| crystal | symmetry | case | experiment | functional | remark | specific surface energy [J/m2] |
|---|---|---|---|---|---|---|
| Pd₅NiGeSi₂(010) surface | Amm2 | 22.5 Å slab | - | DFT-HSE06 | doubtful: it includes the strain energy of another functional's geometry | 1.5 |
| LaCo₂Ga₅(100) surface | Immm | 4.0 Å slab | - | DFT-HSE06 | doubtful: it includes the strain energy of another functional's geometry | 1.4 |
| RbKMgH4 | I4mm | (100) surface, 10.1 Å film | - | DFT-PBEsol | - | 0.4 |
| MnNi2Zn | I4/mmm | (100) surface, 5.6 Å film | - | DFT-PBEsol | - | 2.2 |
| Nb₆VPd(100) surface | I4/mmm | 6.9 Å slab | - | MACE-MPA-0 (machine-learned potential) | - | 2.0 |
| Pb₂SSe(100) surface | Pmn2₁ | 8.6 Å slab | - | DFT-PBEsol | - | 0.3 |
| ScSnTe(100) surface | P4/nmm | 10.1 Å slab | - | DFT-r2SCAN | - | 0.8 |
| Ba₂AuN(112̄0) surface | R3m | 4.0 Å slab | - | HISS | doubtful: it includes the strain energy of another functional's geometry | 0.3 |
| Nb₂W₂Mo(110) surface | Fmm2 | 6.5 Å slab | - | PET-OMat-S (machine-learned potential) | - | 2.9 |
| Ca₂ZnN₂(100) surface | I4/mmm | 3.6 Å slab | - | SevenNet-l3i5 (machine-learned potential) | - | 0.6 |
| Fe(101̄0) surface | P6/mmm | 4.5 Å slab | Fe (Im-3m): mean surface energy 2.475 J/m² (extrapolated to 0 K, from the liquid's surface tension) | MACE-MPA-0 (machine-learned potential) | - | 2.1 |
| Zr₄AlC₂Sb(112̄0) surface | P6̄m2 | 8.3 Å slab | - | DFT (LDA) | doubtful: it includes the strain energy of another functional's geometry | 2.0 |
| Rh₂Zn₄GeSi(112̄0) surface | P6̄m2 | 8.1 Å slab | - | r²SCAN+SOC | doubtful: it includes the strain energy of another functional's geometry | 1.3 |
| Mo₄InGeC₂(112̄0) surface | P6̄m2 | 6.2 Å slab | - | DFT-PBEsol | - | 2.4 |
| NiCu₂Si(100) surface | I4̄m2 | 5.4 Å slab | - | DFT-PBEsol | - | 1.9 |
| Ti₃Mo₂Pt(010) surface | Cmmm | 6.6 Å slab | - | MS-PBEl | doubtful: it includes the strain energy of another functional's geometry | 2.3 |
| Li₂ZnGeO₄(010) surface | Pmn2₁ | 11.0 Å slab | - | r²SCAN+rVV10 | - | 0.7 |
| Fr2Na3I5 | C2/m | (010) surface, 4.9 Å film | - | DFT-r2SCAN | - | 0.1 |
| Rb₂AgAuH₆(100) surface | I4/mmm | 8.7 Å slab | - | MS-PBEl | doubtful: it includes the strain energy of another functional's geometry | 0.1 |
| U₂Ni₂Sn(100) surface | P4/mbm | 6.7 Å slab | - | PBEsol+SOC | - | 1.8 |
| Sr₂Ag(101) surface | I4/mcm | 15.8 Å slab | - | DFT (LDA) | doubtful: it includes the strain energy of another functional's geometry | 0.5 |
| SrIn₂I₄(100) surface | C2/m | 12.2 Å slab | - | DFT (LDA) | doubtful: it includes the strain energy of another functional's geometry | 0.1 |
| YAsS | Pnma | (010) surface, 7.5 Å film | - | DFT-r2SCAN | - | 0.9 |
| Y₄PdCu₂Zn(112̄0) surface | R3̄m | 4.9 Å slab | - | DFT-HSE06 | doubtful: it includes the strain energy of another functional's geometry | 1.1 |
| TiRhAs(110) surface | F4̄3m | 8.2 Å slab | - | SevenNet-0 (machine-learned potential) | - | 1.1 |
| BaI₄(100) surface | P1̄ | 23.0 Å slab | - | DFT-PBEsol | - | 0.2 |
| Ta₅Nb₂Co₆(101̄1) surface | R3̄m | 8.4 Å slab | - | DFT-HSE06 | doubtful: it includes the strain energy of another functional's geometry | 3.2 |
| YGe(001) surface | I4₁/amd | 10.6 Å slab | - | DFT-HSE06 | doubtful: it includes the strain energy of another functional's geometry | 1.0 |
| ScZrRuCo(110) surface | P4mm | 4.5 Å slab | - | DFT-HSE06 | doubtful: it includes the strain energy of another functional's geometry | 2.1 |
| Hf₂ZrNbN₄(100) surface | I4̄m2 | 9.0 Å slab | - | PET-OMAD-S (machine-learned potential) | - | 1.3 |
| SrNi₂P₂(100) surface | I4/mmm | 3.9 Å slab | - | DFT-PBEsol | - | 1.1 |
| orthorhombic NaBF₄(100) surface | - | 3.4 Å slab | - | DFT (LDA) | doubtful: it includes the strain energy of another functional's geometry | 0.2 |